SevenNet-0 (machine-learned potential) run on Ga2Al3As4P in R3m finished: shear modulus (VRH average) = 32.26 GPa, Hill Young's modulus EH = 83.47 GPa, C11 = 115.8 GPa, C12 = 47.03 GPa, C13 = 40.72 GPa, C33 = 118.8 GPa
PBE+D3 run on cubic perovskite potassium magnesium hydride finished: calculated smallest direct gap = 4.501 eV
PET-OMAD-S (machine-learned potential) run on ScAg in P4/nmm (remark: without LO-TO splitting) finished: highest-frequency Γ mode without LO–TO splitting = 212 1/cm
GGA-PBE run on Y2GeSiO7 in Cm, +1.5% biaxial strain in the (010) plane finished: conduction-band effective mass = 0.48 m0
RPBE run on ScGa2BP4 in Pm, at 4 GPa finished: calculated energy gap = 0.67 eV
SCAN run on YRuBi in F-43m finished: electronic DOS in a window of about ±0.2 eV centered on the Fermi energy = 1.209 states/eV per atom, Fermi velocity averaged over the Fermi surface = 3.478 10⁵ m/s, shear modulus (VRH average) = 37.29 GPa, Hill Young's modulus EH = 99.52 GPa, C11 = 169.8 GPa, C12 = 65.27 GPa
GGA-PBE run on AlTiTaO6 in P4_2nm finished: harmonic mean of the directional hole effective masses = 2.018 m0
SCAN run on O3-sodium cobalt oxide finished: conduction-band effective mass = 1.19 m0
DFT-LDA run on Mg3Cu2O4Cl2 in I4/mmm, at 6 GPa finished: cell volume per atom = 11.3 Å3/atom
r²SCAN+rVV10 run on FeSnS3 in R3m (remark: not the ground state) finished: magnetic moment = 0.30 μ_B/atom
r²SCAN+rVV10 run on AlB3P4 in P-6m2 finished: calculated energy gap = 0.40 eV
GGA-PBEsol run on Al3SbAs2 in I-4m2 finished: ΔHf = -0.31 eV/atom
revPBE run on Ti2PdNiSi4 in Pm (remark: doubtful) finished: electronic DOS in a window of about ±0.2 eV centered on the Fermi energy = 0.322 states/eV per atom
r²SCAN+D3(BJ)-ATM run on zinc blende boron phosphide, +1.5% biaxial strain in the (001) plane finished: lowest ω_opt(Γ) (< 0 if imaginary) = 804.9 1/cm, mean high-frequency relative permittivity = 8.760 [observed: unstrained BP (zinc-blende, F-43m): electronic permittivity = 8.2]
r2SCAN meta-GGA run on nickel antimonide in P6_3/mmc, started as wurtzite (remark: doubtful) finished: Fermi velocity averaged over the Fermi surface = 5.745 10⁵ m/s
GGA-PBEsol run on lanthanum silver oxysulfide in P3m1, +1.2% uniaxial strain along [1-100] finished: cell volume per atom = 21.4 Å3/atom [observed: unstrained LaAgOS (P4/nmm): volume = 18.74 Å³/atom (diffraction)]
MACE-MPA-0 (machine-learned potential) run on calcite-type cadmium carbonate (remark: without LO-TO splitting) finished: highest-frequency Γ mode without LO–TO splitting = 1350 1/cm [observed: highest zone-centre phonon = 1393 cm⁻¹ (powder, Raman at ambient conditions)]
r2SCAN meta-GGA run on KBiHf2O6 in Pmm2 finished: conduction-band effective mass = 1.24 m0
PET-OMAD-S (machine-learned potential) run on sodium tetrathiostannate in P-42_1c finished: cell volume per atom = 23.5 Å3/atom
PET-MAD-S 1.6 (machine-learned potential) run on SnGeSi2O8 in Imm2, at 5 GPa finished: cell volume per atom = 9.1 Å3/atom
DFT-LDA run on lead titanate in Amm2 finished: harmonic mean of the directional hole effective masses = 0.423 m0
PBE+D3 run on corundum-type indium oxide, -0.8% biaxial strain in the (0001) plane finished: conduction-band effective mass = 0.16 m0 [observed: unstrained In2O3 (cubic, Ia-3): electron mass = 0.3 m_e]
GGA-PBE run on hafnium silicate in F-43m, -2.4% biaxial strain in the (001) plane finished: calculated energy gap = 4.72 eV [observed: unstrained HfSiO4 (amorphous): band gap = 6.0 eV]
GGA-PBEsol run on Zn2SSe in P3m1 finished: lattice parameter a = 3.881 Å, c-axis length = 6.380 Å, crystal density = 4.825 g/cm^3, mean nearest-neighbour distance = 2.352 Å, smallest first-neighbour distance of zinc = 2.321 Å, first-shell Zn bond distance (max.) = 2.446 Å
SCAN run on SrCaHf2O6 in Fm-3m finished: calculated energy gap = 4.26 eV
GFN1-xTB (tight binding) run on SiGe in P3m1 finished: cell volume per atom = 23.2 Å3/atom
GGA-PBEsol run on TiSn2S6, free-standing 2D crystal finished: valence band maximum below the vacuum level = 6.35 eV
PET-MAD-S 1.6 (machine-learned potential) run on rock salt zirconium carbide, at 10 GPa (remark: without LO-TO splitting) finished: highest-frequency Γ mode without LO–TO splitting = 427 1/cm [observed: ZrC (Fm-3m) at ambient pressure: zone-centre TO phonon = 13 THz (zone-centre optical mode, TO and LO not distinguished)]
r2SCAN meta-GGA run on Al2SeS, sheet, -2% biaxial strain in its plane finished: valence band maximum below the vacuum level = 6.30 eV
GGA-PBE run on BaNi2GeSn in I4mm finished: lattice parameter a = 4.400 Å, c-axis length = 11.49 Å, crystal density = 6.659 g/cm^3, mean nearest-neighbour distance = 2.625 Å, smallest first-neighbour distance of barium = 3.470 Å, first-shell Ba bond distance (max.) = 4.400 Å
GGA-PBEsol run on MgCd2HgSe4 in Pmm2 (remark: doubtful) finished: harmonic mean of the directional hole effective masses = 0.148 m0
DFT-LDA run on NbWCN in Pmm2 finished: electronic DOS in a window of about ±0.2 eV centered on the Fermi energy = 0.128 states/eV per atom